Formula  Symmetry  Theory  Incompressibility [GPa]  experimental value
MgNi₄P₃  P4/mmm  r2SCAN  163  -
La₂AlSn  P2₁/m  r2SCAN  55  -
Sr₂Pt₆SiSb  C2/m  r2SCAN  105  -
CsTi(C₂O₄)₂·5H₂O  P2₁/m  r²SCAN+U+rVV10  32  -
Chevrel-phase NdMo₆S₈  -  r2SCAN  92  -
Y₃Mg₃PdCuAl  P6̄  r2SCAN  65  -
CoPd₃Zn₄  P4/mmm  r2SCAN  155  -
K₂LiIrF₆  Fm3̄m  r2SCAN  56  -
C₁₀H₁₆Ag₂I₄N₄  P1̄  r²SCAN+rVV10  14  -
Ba₅Mg₂Sb₅F  Cmcm  r²SCAN+rVV10  37  -
Mn₃Cr₃O₈  C2/m  r²SCAN+U  181  -
Sr₂AgSn₆  Amm2  r2SCAN  43  -
Sc₇AsS₅  Cmcm  r2SCAN  102  -
HfCuAuAl  F-43m  r2SCAN  154  -
ScAg₄In  F4̄3m  r2SCAN  96  -
CaPd₅Au₂  I4/mmm  r2SCAN  141  -
Zr₆RuBi₂  P6̄2m  r2SCAN  113  -
TaS₂  R3̄m  r²SCAN+rVV10  48  -
Cu₂IrGa  P4/mmm  r2SCAN  201  -
C₁₅H₁₁NS  Cmc2₁  r²SCAN+rVV10  12  -
Sr₄Rh₇P₆  Im3̄m  r2SCAN  96  -
Ba₂CrN₃  P1̄  r2SCAN  81  -
Cu₅Zn₈  I4̄3m  r2SCAN  126  bulk modulus = 121 GPa (synchrotron powder XRD in a diamond anvil cell to 50 GPa)
TiCoRuZn  P4mm  r2SCAN  179  -